Simulation summary

a Pourbaix diagram (r2SCAN+U, with tabulated energies of ions and oxides) gives ordered spinel Li2NiMn3O8 a peak proportion of atoms other than oxygen and hydrogen passing into solution or the gas phase in the 0.6 to 1.5 V window at pH 14 of 75 %, a Pilling–Bedworth ratio for the O-containing solids formed at the material's least stable point from 0.6 to 1.5 V at pH 14 of 0.20 and a maximum aqueous decomposition free energy ΔG_pbx between 0.6 and 1.5 V at pH 14 of 0.11 eV per atom.